{"compound": "21R-SiC", "system": "at 2 GPa", "method": "PET-MAD-S 1.6 (machine-learned potential)", "volume [Å³ per atom]": 10, "expt.": "SiC (P3m1) at ambient pressure: volume = 10.35 Å³/atom (diffraction)"}
{"compound": "OsS2I12", "space_group": "C2/m, monoclinic", "method": "rMS-RPBEl", "largest spin moment on one atom [μB]": 1.244}